Calculated properties

Q: What does r²SCAN give for FePt₂Be (space group I4/mmm)?
A: The net magnetization is 1.0 Bohr magnetons per atom.

Q: What does r²SCAN give for TaNb₂W₂ (space group Cmcm)?
A: The net magnetization is 0.0 Bohr magnetons per atom.

Task: estimate the r²SCAN result for MgTe₆O₁₃ (space group R3̄).
Answer: net magnetization 0.0 Bohr magnetons per atom

Task: estimate the r²SCAN result for LaNiIrO₆ (space group P312).
Answer: net magnetization 0.0 Bohr magnetons per atom

Task: estimate the r²SCAN result for rock-salt MnS.
Answer: net magnetization 0.0 Bohr magnetons per atom

Task: estimate the r²SCAN result for Ti₃MoIr₂ (space group Cmmm).
Answer: net magnetization 0.0 Bohr magnetons per atom

Task: estimate the r²SCAN+U result for MnAs2O4 (space group P42/mbc).
Answer: net magnetization 0.0 Bohr magnetons per atom

Task: estimate the r²SCAN result for CaAl₂O₄ (space group P6₃22).
Answer: net magnetization 0.0 Bohr magnetons per atom

Q: What does r²SCAN give for cubic perovskite SrFeO₃?
A: The net magnetization is 0.8 Bohr magnetons per atom.
In the lab, it shows a saturation moment per atom of 0.7 μB (in a saturating field, 4 K, pulsed-field magnetization along [111]).

Task: estimate the r²SCAN+rVV10 result for SrMg₅Bi₄ (space group P3̄m1).
Answer: net magnetization 0.0 Bohr magnetons per atom

Q: What does revTPSS give for FeCo₃ (space group P6̄m2)?
A: The net magnetization is 1.8 Bohr magnetons per atom.

Q: What does HSE06+D3 give for Na₂PtS₂ (space group Cmc2₁)?
A: The net magnetization is 0.0 Bohr magnetons per atom.

Q: What does r²SCAN+U give for LiMn2P5O16 (space group Pc) (remark: the magnetic order is undecided)?
A: The net magnetization is 0.3 Bohr magnetons per atom.

Task: estimate the r²SCAN result for Ni₄Au₂Si₇ (space group P4̄m2).
Answer: net magnetization 0.0 Bohr magnetons per atom

Q: What does r²SCAN give for LiScSn (space group P4/nmm)?
A: The net magnetization is 0.0 Bohr magnetons per atom.

Q: What does r²SCAN give for BeZnSi₂P₄ (space group I4̄)?
A: The net magnetization is 0.0 Bohr magnetons per atom.

Task: estimate the r²SCAN result for Y₁₅C₁₉ (space group P4/mnc).
Answer: net magnetization 0.0 Bohr magnetons per atom

Q: What does r²SCAN give for Ti₃GeN (space group Cmcm)?
A: The net magnetization is 0.0 Bohr magnetons per atom.

Q: What does r²SCAN+rVV10 give for 2H-MoSe₂ (space group P6₃/mmc)?
A: The net magnetization is 0.0 Bohr magnetons per atom.

Q: What does r²SCAN give for Ti2Sn3O10 (space group Cmm2)?
A: The net magnetization is 0.0 Bohr magnetons per atom.

Q: What does r²SCAN+U give for Pb₂MnReO₆ (space group I4mm)?
A: The net magnetization is 0.0 Bohr magnetons per atom.

Q: What does r²SCAN give for TiSn₉O₂₀ (space group C2/m)?
A: The net magnetization is 0.0 Bohr magnetons per atom.

Task: estimate the r²SCAN result for RbSrCl₃ (space group R3̄).
Answer: net magnetization 0.0 Bohr magnetons per atom

Q: What does r²SCAN+rVV10 give for Y₂TiSnO₇ (space group Imma)?
A: The net magnetization is 0.0 Bohr magnetons per atom.